With HSE, we obtain for BaSi2 (space group P4332) a calculated energy gap of 0.37 eV. In the lab, BaSi2 (Pnma) shows a band gap of 1.24 eV (diffuse reflectance). Calculations on CuNaS3Sn (space group No. 11) with HSE yield a calculated energy gap of 0.87 eV.